Calculated properties

| Formula | Symmetry | System | Method | Remark | Result | measured |
|---|---|---|---|---|---|---|
| AsCaFe2P | I4mm | neutral phosphorus-on-arsenic antisite (P_As), 25 atoms per supercell, pure elements as reference | LDA | doubtful: it includes the strain energy of another functional's geometry | energy of formation -0.78 eV | - |
| titanium vanadium palladium silicide (TiV3Pd4Si4) | Pm | - | PBEsol | - | average distance from Pd to its 4 nearest neighbors 2.405 angstrom | - |
| gallium aluminum antimonide (Ga4AlSb5) | R3m | - | SevenNet-l3i5+D3(BJ) (machine-learned potential) | - | formation energy per atom -0.09 eV/atom | - |
| AuZnGa intermetallic | P31m | copper replacing gold (Cu_Au) (next to 6 Ga and 3 Zn), 1 out of 9 | optB88-vdW | - | density of states within about 0.4 eV of the Fermi energy 0.284 states/eV per atom | - |
| tantalum nitride (Ta2N) | P-3m1 | oxygen replacing nitrogen (O_N), 1 out of 9 | PBEsol | - | energy of substitution -0.02 eV | - |
| BrIRb2(110) slab | P4/mmm | slab thickness = 14.2 Å | PBE+D4 | - | CBM depth below vacuum 1.63 eV | - |
| thorium chromium boride (ThCr2B6) | Immm | fluorine replacing boron (F_B) (site 2 of 2), x_F = 16.7% | r2SCAN | doubtful: differences from other cells or methods may come from unequal k-meshes, smearings or other settings | largest local magnetic moment (spin contribution) 1.170 μ_B | - |
| indium aluminum selenide (InAlSe2) | - | two-dimensional structure | PBE | - | calculated energy gap 1.73 eV | - |
| LiCd5Ag6Sn4 intermetallic | Fmm2 | - | PBE | - | crystallographic density Dx 8.193 g/cm3; average nearest-neighbor distance 2.957 angstrom; lattice parameter a 9.575 angstrom; unit cell dimension b 12.21 angstrom; c lattice constant 11.73 angstrom; average distance from Li to its 12 nearest neighbors 3.070 angstrom | - |
| SrHg intermetallic | R-3m | - | SevenNet-l3i5 (machine-learned potential) | - | volume 32.5 Å^3/atom | SrHg (Pm-3m): volume = 30.16 Å³/atom (diffraction) |
| Li2SiO3 | Cmc21 | (110) surface, 13.7 Å film | r2SCAN+D4 | - | CBM depth below vacuum 2.01 eV | - |
| GeN2OSi | Cm | - | PBE | - | lattice parameter a 10.29 angstrom; unit cell dimension b 3.015 angstrom; c lattice constant 4.822 angstrom; crystallographic density Dx 3.616 g/cm3; average nearest-neighbor distance 1.721 angstrom; angle β between the conventional lattice vectors a and c 117.3 deg | - |